compound, space group, case, method, result, lab value
DyFeC (dysprosium iron carbide), "P4₂/mmc, no. 131", -, r2SCAN, V/N 16 Å³ per atom, -
barium titanium sulfide, "Cc, no. 9", -, r2SCANh, calculated Eg^dir 1.23 eV; calculated band gap with SOC 1.23 eV; energy above the lowest-energy combination of other phases -14 meV per atom, "BaTiS3 (hexagonal room-temperature phase, P63cm): band gap 0.3 eV (300 K, scanning tunnelling spectroscopy); BaTiS3 (quasi-1D hexagonal, P63cm): band gap 0.28 eV (optical absorption)"
BaC (barium carbide), "Amm2, no. 38", -, r2SCAN+rVV10, V/N 29 Å³ per atom, -
ThFe₂As₂ (thorium iron arsenide), "I4/mmm, no. 139", ISPIN = 1, r2SCAN, V/N 17 Å³ per atom, -
CuMoO4, Cmcm, -, r2SCAN+U+rVV10, calculated Eg^dir 1.04 eV, -
ordered In₀.₅Ga₁.₅Se₃, "P2₁, no. 4", -, r2SCAN+rVV10, heat of formation -0.7 eV/atom, -
W₄Si₃ (tungsten silicide), "P4/nmm, no. 129", -, r2SCAN, heat of formation -0.1 eV/atom, -
monoclinic zirconium dioxide, "P2₁/c, no. 14", -, Slack's formula on r2SCAN's elastic constants, Slack-model lattice thermal conductivity κL at 300 K 11.9 W m-1 K-1, "thermal conductivity 7.1 W/(m K) (monoclinic, ceramic, 298 K)"
Sr2Sb, I4/mmm, (110) surface, r2SCAN+rVV10, WF 2.0 eV, -
FeCrF₇ (iron chromium fluoride), "I4/m, no. 87", -, r2SCAN+U+rVV10, shear modulus 32 GPa; tensile modulus 80 GPa, -
intermetallic CuPb₃, "Cmce, no. 64", ISPIN = 1, r2SCAN+rVV10, heat of formation 0.1 eV/atom, -
intermetallic V₉InSn₂, "P3̄c1, no. 165", (101̄0) surface, PBEsol, WF 4.2 eV, -
Cu₃NbTe₄ (copper niobium telluride), "P3m1, no. 156", -, r2SCAN+rVV10, "maximum magnetic moment on an individual atom 1.09 μ_B; spontaneous magnetization 0.00 T; unsigned degree of spin polarisation at EF 0.00 %; lowest energy among non-FM spin configurations, referenced to FM -10 meV per magnetic atom", -
intermetallic TiW₂Al, "Fm3̄m, no. 225", -, r2SCAN, mass density 11.87 g/cm^3; energy above the lowest-energy combination of other phases 462 meV per atom; energy of cohesion 5.82 eV/atom; Fermi-level density of states 1.45 per eV per atom, -
MnFe₃PtB₄ (manganese iron platinum boride), "P4₂mc, no. 105", (110) surface, r2SCAN, surface energy 1.9 J m-2, -
TiCoGe (titanium cobalt germanide), "Pnma, no. 62", "double counting: fixed, bands: pbesol, kelvin: 600", PBEsol+DMFT at 600 K with a fixed double counting, relative DMFT spectral weight of the magnetic ions at the poorer gap edge (taken as 0 for no gap or a gap set by a wide band) 0.00 %, -